When Ta2Ag9Ni (No. 139) (I4/mmm-type order, 67% pairs of dissimilar atoms) is calculated with r2SCAN+rVV10, the electronic density of states near the Fermi level (within about 0.4 eV) is 0.834 states/eV per atom, the spin polarization P close to the Fermi level is 27.25 % and the highest spin magnetic moment among all atomic sites is 1.568 Bohr magnetons.
We ran MACE-MPA-0 (machine-learned potential) on PdNi3B2 (No. 42) (uniaxial strain ε = -2% along [100]) and found that its atomic volume is 9.6 Å³/atom.
We ran DFT-HSE06 on InGaAl5N7 (R3m) and found that its formation enthalpy is -1.06 eV atom⁻¹.
We ran r2SCAN+D3(BJ) on ZrPt2Se3Te3 (No. 157) and found that its formation enthalpy is -0.63 eV atom⁻¹.
We ran PET-MAD-S 1.6+D3(BJ) (machine-learned potential) on InGeTe3 (R-3) and found that its VRH shear modulus G is 14.78 GPa, its isotropic Young's modulus in the Voigt–Reuss–Hill (VRH) scheme is 37.42 GPa, its single-crystal elastic constant C11 is 71.51 GPa, its single-crystal elastic constant C12 is 24.53 GPa, its single-crystal elastic constant C13 is 13.01 GPa and its single-crystal elastic constant C33 is 27.23 GPa.
When RbMnBi (No. 129) is calculated with r2SCAN+rVV10, the highest spin magnetic moment among all atomic sites is 4.284 Bohr magnetons. In experiments on RbMnBi (P4/nmm), the ordered moment is 4.24 μB (powder, for Mn, 4.2 K, neutron diffraction).
When Ga4AlAs5 (No. 82) (+0.5% biaxial strain parallel to (001)) is calculated with SCAN, the atomic volume is 22.9 Å³/atom.
We ran r2SCAN+rVV10 on C14H24N2NiO15P4 (No. 15) (ε_biax = +2% in the (001) plane, all other strains zero) and found that its magnetic moment is 0.03 Bohr magnetons per atom.
When CaTiIrAl (No. 216) is calculated with N12 (remark: doubtful), the hole effective mass (harmonic mean over directions) is 1.020 m₀.
When I2Br (No. 5) is calculated with r2SCAN+D3(BJ) (remark: doubtful), the hole effective mass (harmonic mean over directions) is 0.965 m₀.
We ran MACE-MPA-0 (machine-learned potential) on Sr6Al2O (No. 225) and found that its formation enthalpy is -0.64 eV atom⁻¹.
We ran rVV10 on C3H6N2S (No. 14) (P = 0.5 GPa) and found that its calculated band gap is 3.37 eV.
When Y4Hf3Si3O18 (No. 8) is calculated with DFT-r2SCAN, the hole effective mass (harmonic mean over directions) is 1.674 m₀.
We ran DFT-HSE06 on Co3Pt3Cu (Cm) and found that its magnetic moment is 1.01 Bohr magnetons per atom.
When NbW6Al (P4/mmm) is calculated with DFT-r2SCAN, the cell length a is 4.486 Å, the cell parameter along the c axis is 6.373 Å, the density ρ is 15.83 g/cc, the average nearest-neighbor distance is 2.747 Å, the minimum first-shell distance around Nb is 2.742 Å and the maximum distance from Nb to its first-shell neighbors is 2.742 Å.
We ran DFT-r2SCAN on CrAu5 (No. 12) ([001] axis strained by +2%, remaining dimensions unchanged) and found that its electronic density of states near the Fermi level (within about 0.4 eV) is 0.346 states/eV per atom and its highest spin magnetic moment among all atomic sites is 3.915 Bohr magnetons.
When MoO2 (No. 205) is calculated with r2SCAN+SOC, the electronic density of states near the Fermi level (within about 0.4 eV) is 0.233 states/eV per atom, the highest spin magnetic moment among all atomic sites is 1.889 Bohr magnetons and the magnitude of the largest atomic orbital magnetic moment is 0.062 Bohr magnetons.
When MgAg2ZrSe4 (No. 82) (+1.2% biaxial strain parallel to (001)) is calculated with DFT-HSE06, the calculated Eg^dir is 3.034 eV, the hole effective mass (harmonic mean over directions) is 1.072 m₀, the energy difference ΔE with respect to the unstrained lattice is 0.825 meV/atom and the avg. in-plane stress (+ = tension) is 0.392 GPa.
We ran SevenNet-l3i5 (machine-learned potential) on InGaSb2 (No. 166) and found that its formation enthalpy is 0.01 eV atom⁻¹.
When cotunnite HfO2 (No. 62) (uniaxial strain ε = +1% along [010]) is calculated with DFT-HSE06, the strong-absorption edge at α = 10 × 10⁴ cm⁻¹ is 6.603 eV, the reflectance R at λ = 589 nm is 14.36 %, the RI at 589 nm is 2.220, the Im(ñ) at 589 nm is 0.000, the RI at 193 nm is 2.865 and the Im(ñ) at 193 nm is 0.094. Experimentally, unstrained HfO2 (phase not stated) has a refractive index of 1.95 (infrared).
We ran DFT-r2SCAN on Ni5Sn (No. 12) and found that its atomic volume is 11.9 Å³/atom.
When Ti3Mn2Pd (No. 123) is calculated with AM05 (remark: doubtful: the average over energy may be far from the value at the Fermi level itself, and can even change the other way), the electronic density of states near the Fermi level (within about 0.2 eV) is 0.494 states/eV per atom.
We ran DFT-PBEsol on MnSnNi6 (No. 123) and found that its magnetic moment is 0.58 Bohr magnetons per atom.
We ran DFT-HSE06 on GaTaO4 (No. 71) and found that its density ρ is 8.001 g/cc, its average nearest-neighbor distance is 1.948 Å, its cell length a is 6.551 Å, its lattice constant b is 6.576 Å and its cell parameter along the c axis is 12.13 Å.